formula	space group	system	functional	remark	highest zone-center phonon frequency [cm-1]	measured
ordered AlP0.5As0.25Sb0.25	Pmm2	-	SevenNet-l3i5 (machine-learned potential)	without LO-TO splitting	395	-
AlAs2Ga2Sb	Imm2	-	LDA	without LO-TO splitting	363	-
SnCuO2	P4mm	-	optB88-vdW	without LO-TO splitting	511	-
zinc-blende CdSe	F-43m	at 8 GPa	PBE	without LO-TO splitting	195	CdSe (zincblende, F-43m) at ambient pressure: zone-centre TO phonon = 169 cm⁻¹ (300 K)
CoPtSi4	R-3m	-	PET-OMat-S (machine-learned potential)	without LO-TO splitting	388	-
ordered Li3OCl0.5Br0.5	P4/mmm	uniaxial [001] strain of +3.6%, laterally clamped	PBE	without LO-TO splitting	526	-
ordered Cd0.25Hg0.75S0.75Se0.25	Amm2	-	r2SCAN	without LO-TO splitting	278	-
HfW	Pm-3m	+2.4% biaxial strain in the (110) plane	LDA	without LO-TO splitting	164	-
O9Pb3SnTi2	Cmmm	-	PBEsol	without LO-TO splitting	773	-
AsBr2NaSn2	P-6m2	-	SevenNet-l3i5 (machine-learned potential)	without LO-TO splitting	143	-
2H-CSi	P63mc	uniaxial [11-20] strain of -1.5%, laterally clamped	GFN1-xTB (tight binding)	without LO-TO splitting	723	unstrained CSi (3C (zinc blende), F-43m): highest zone-centre phonon = 797.5 cm⁻¹ (292 K, FTIR reflectance)
Li2N2Zr	P-3m1	-1.5% strain applied along the [11-20] axis	PBEsol	without LO-TO splitting	635	-
C15 CaAl2	Fd-3m	-	PET-OMat-S (machine-learned potential)	without LO-TO splitting	342	-
cuprite Cu2O	-	uniaxial [110] strain of +4.5%, laterally clamped	PBEsol	without LO-TO splitting	616	unstrained Cu2O (cuprite, Pn-3m): highest zone-centre phonon = 605 cm⁻¹ (single crystal, infrared reflectance with Kramers-Kronig transformation)
ordered Sn0.5Ge0.25Si0.25O2	I-4	-	rigid-ion Morse (force field)	without LO-TO splitting	884	-
ordered AlP0.5Sb0.5	R3m	-	PBE	without LO-TO splitting	404	-
sinoite (N2OSi2)	-	+2% strain applied along the [100] axis	LDA	without LO-TO splitting	1049	-
ordered Ga0.5Al0.5N	R-3m	-	PBEsol	without LO-TO splitting	755	-
Se2V	-	ultrathin sheet, in-plane strain: -1%, biaxial	PBEsol	without LO-TO splitting	360	-
AlBiGaP	Pmm2	-	LDA	without LO-TO splitting	392	-
O5Ta2	Cmmm	(001) biaxial strain, ε = +2.25%	PBE	without LO-TO splitting	742	-
PdPtCo2O4	P2/m	-	PET-MAD-S 1.6 (machine-learned potential)	without LO-TO splitting	720	-
S2W	P63/mmc	+2.4% (0001) biaxial strain, out-of-plane dimension fixed	optB86b-vdW	without LO-TO splitting	420	S2W (P63/mmc): highest zone-centre phonon = 438 cm⁻¹ (at 300 K, by infrared reflectance, on a pressed pellet)
MnO8Zn6	Fm-3m	-	SevenNet-l3i5 (machine-learned potential)	without LO-TO splitting	538	-
trigonal Te	P3121	-	PBE	without LO-TO splitting	130	highest zone-centre phonon = 141 cm⁻¹ (Raman at room temperature)
ordered In0.25Ga0.75As	P-43m	-	LDA	without LO-TO splitting	260	-
ordered Zn0.5Cd0.5S	P4/mmm	-	PET-MAD-S 1.6 (machine-learned potential)	without LO-TO splitting	306	-
RuGe	Pm-3m	+2.4% uniaxial strain along [001]	PET-OMat-S (machine-learned potential)	without LO-TO splitting	153	-
cubic I6PtRb2	-	(001) biaxial strain, ε = -1.5%	PBEsol	doubtful: the smearing may have much effect on the result; without LO-TO splitting	185	-
CoN2Pb2	I4/mmm	-	MACE-MPA-0 (machine-learned potential)	not the ground state; without LO-TO splitting	565	-
t-HfO2	-	+3% strain applied along the [100] axis	LDA	without LO-TO splitting	681	unstrained HfO2 (P21/c): highest zone-centre phonon = 773 cm⁻¹ (Raman scattering)
MoPt	P-6m2	(0001) biaxial strain, ε = -3%	PBEsol	doubtful: differences from other cells or methods may come from unequal k-meshes, smearings or other settings; without LO-TO splitting	212	-